DFT results

Calculations on MgZn2Se2Te (#44) with HSE06 yield a lattice parameter along the a axis of 4.180 Å, a b-axis lattice constant of 12.68 Å, a c-axis lattice parameter of 5.930 Å, a crystallographic density D_x of 4.655 g cm⁻³, a nearest-neighbor distance averaged over all atoms of 2.519 Å and a shortest interatomic distance of 2.470 Å. Measurements on undoped GaS (beta polytype, hexagonal, P63/mmc) find a band gap of 2.53 eV (300 K, photomodulated reflectance). Calculations on neutral v(S) (site 3 of 3) in GaS (#12) (36-atom cell) with DD-RSH-CAM yield a calculated largest gap near E_F of 2.445 eV and a calculated highest occupied to lowest unoccupied eigenvalue gap of 2.445 eV. Calculations on CaPd2InGa (#129) with r2SCAN yield an E_f of -0.74 eV atom⁻¹. Calculations on the (110) surface of MnRh2Ga (Fm-3m) (10.6 Å film) with r²SCAN+rVV10 yield a work function Φ of 4.70 eV. With r2SCAN, we obtain for a (100) surface slab of TaW4Mo4 (about 10 Å thick (on the ordered crystal's own axes), with Cr for the outermost Mo) a net magnetic moment μ of 0.71 μ_B/atom. With r²SCAN+rVV10, we obtain for a neutral O vacancy (site 1 of 3) in Y3O4Cl (Cmcm) (32-atom cell) a calculated largest gap near E_F of 3.169 eV and a calculated highest occupied to lowest unoccupied eigenvalue gap of 1.272 eV. With r2SCAN, we obtain for Pd(Pt) in SrMgHfPt2 (#119) (1 in 10) a N(E) within ~0.4 eV of E_F of 0.627 states/eV per atom. Calculations on TaRhCu4 (#216) with r2SCAN yield a N(E) within ~0.4 eV of E_F of 0.385 states/eV per atom.